Simulation summary

With HSE06+D3, we obtain for orthorhombic Ru₂Si₃ a calculated band-gap energy of 1.1 eV. Experiment gives Ru2Si3 (Pbcn) a band gap of 0.7 eV (orthorhombic, bulk sample, from intrinsic conduction, high-temperature resistivity). With r2SCAN0, we obtain for ZrSiO₄ (I4₁/amd) an εs of 12. Measurements on ZrSiO4 (I41/amd) find a static permittivity of 12 (zircon, ceramic, approximate value). With BEEF-vdW, we obtain for Ti₅Ge₃ (P6₃/mcm) an enthalpy of formation of -0.7 eV per atom. In the lab, it shows a formation enthalpy of -558 kJ/mol (give or take 0.052, by the third law with an estimated entropy, at 298 K, by Knudsen effusion mass spectrometry). With DFT (LDA), we obtain for inverse spinel Fe₂TiO₄ (Imma) a mean atomic volume of 10 Å³/atom. As measured, Fe2TiO4 (Fd-3m) has a volume of 11.14 Å³/atom (diffraction). Calculations on Ba2YCu4O8 (Cmmm) with RPBE yield a mean atomic volume of 14 Å³/atom. Measurements on it find a volume of 13.49 Å³/atom (295 K, diffraction). With LAK, we obtain for BaFe2Se3 (Pnma) a m_spin(Fe) of 3.35 μB. In the lab, it shows an ordered moment of 2.75 μB (for Fe, 5 K, neutron powder diffraction). With r2SCAN-L, we obtain for AgCd₂GaS₄ (Pmn2₁) an enthalpy of formation of -0.7 eV per atom. With rVV10, we obtain for InBr (Cmcm) a mean atomic volume of 33 Å³/atom. When it is measured, the volume is 32.67 Å³/atom (diffraction).